Task: estimate the HSE06 result for Ca3As2P (P-62m) (+1.5% uniaxial strain along [0001]).
Answer: volume 25.9 A^3/atom

Q: What does MACE-MPA-0 (machine-learned potential) give for AgCuAl$_{2}$O$_{4}$ (P-6m2) (under biaxial strain of -1.2% in the (0001) plane)?
A: The volume is 10.7 A^3/atom.

Q: What does r²SCAN give for InAlSb$_{2}$ (Pmm2) (remark: without LO-TO splitting)?
A: The top zone-centre optical mode is 322 cm-1.

Q: What does r2SCAN+SOC give for Zr$_{3}$MoSi$_{2}$ (Fmm2)?
A: The volume is 17.8 A^3/atom.

Q: What does r2SCAN+rVV10 give for Ag$_{2}$ZnPbS$_{4}$ (I-4)?
A: The volume is 23.3 A^3/atom.

Task: estimate the GGA-PBEsol result for TiMoCN (P4mm).
Answer: volume 9.8 A^3/atom

Q: What does vdW-DF-cx give for vacancy-ordered double perovskite Rb2SnCl6 (Fm-3m) (-2% uniaxial strain along [001])?
A: The computed minimum direct band gap is 2.455 eV.
Measurements on unstrained Rb2SnCl6 (Fm-3m) find an optical gap of 4.42 eV (powder, diffuse reflectance).

Q: What does GGA-PBEsol give for CaAuRuSi2 (I-4m2)?
A: The E$_{form}$ is -0.59 eV per atom.

Task: estimate the r²SCAN result for MgPb$_{2}$SnS$_{4}$ (P2/m) (+1.2% uniaxial strain parallel to [100]).
Answer: lowest zone-center optical phonon frequency (negative if imaginary) 29.17 cm-1

Task: estimate the LDA result for Sr$_{2}$Al$_{3}$Zn (R-3m).
Answer: DOS near E$_{F}$ (about ±0.2 eV) 0.571 states/eV per atom

Q: What does r2SCAN+D3(BJ) give for Sc$_{3}$Cu$_{3}$SiGe$_{2}$ (P-62m)?
A: The computed VBM–CBM gap is 0.00 eV.

Q: What does GGA-PBEsol give for MgZnCd$_{2}$STe$_{3}$ (Pm)?
A: The volume is 29.6 A^3/atom.